First-principles data

With QSGW, we obtain for CaSnC2O6 in No. 148 a calculated lowest direct bandgap of 6.710 eV.
With hybrid DFT (HSE06), we obtain for In5GaP5Sb in No. 25 a calculated VBM–CBM gap of 0.78 eV.
Calculations on LiTiIrSn in F-43m with DD-PBE0 yield a calculated lowest direct bandgap of 1.818 eV.
With PBEsol+DMFT, we obtain for FePdP in P4/nmm a calculated VBM–CBM gap of 0.00 eV.
Calculations on cesium tin bromide (CsSn2Br5) in No. 140 (under uniaxial strain of +3% in the [110] direction) with hybrid DFT (HSE06) yield a calculated VBM–CBM gap of 3.18 eV. In the lab, unstrained CsSn2Br5 (I4/mcm) shows an optical gap of 3.3 eV (powder, diffuse reflectance).
With hybrid DFT (HSE06), we obtain for the Fe-Pd-Ni compound FePd4Ni4 in No. 12 (+2% (100) biaxial strain) (remark: doubtful: the cells may be in different spin or electronic states, so their differences needn't come from the stated change) a N(E) within ~0.2 eV of E_F of 0.284 states/eV per atom, a spin polarization ratio near the Fermi energy of -43.51 % and a largest atomic spin magnetic moment of 3.606 Bohr magnetons.
With BLYP, we obtain for barium iridium zinc selenide (Ba2IrZnSe6) in No. 225 a calculated VBM–CBM gap of 0.00 eV.
With DFT (LDA), we obtain for gold thallium chloride (AuTlCl4) in No. 12 (cell parameters taken from AuTlBr4) (remark: doubtful) a hole eff. mass (directional harmonic avg.) of 2.093 m_0.
With optB86b-vdW, we obtain for the Ti-Co-Al-Ir compound Ti2Co4AlIr in No. 123 a calculated VBM–CBM gap of 0.00 eV.
With DFT (PBEsol), we obtain for hafnium titanium silicide (HfTi2Si3) in No. 2 (remark: without LO-TO splitting) a highest Γ-point phonon frequency of 475 1/cm.
With PET-OMAD-S (machine-learned potential), we obtain for the Cs-Mg-Cd-Sn compound Cs4MgCdSn2 in No. 12 (C2/m configuration, 100% heteroatomic pairs) a V/N of 44.0 Å^3/atom.
With DD-RSH-CAM, we obtain for LiSb3O4Br2 in No. 38 (+2% (100) biaxial strain) a calculated VBM–CBM gap of 3.02 eV.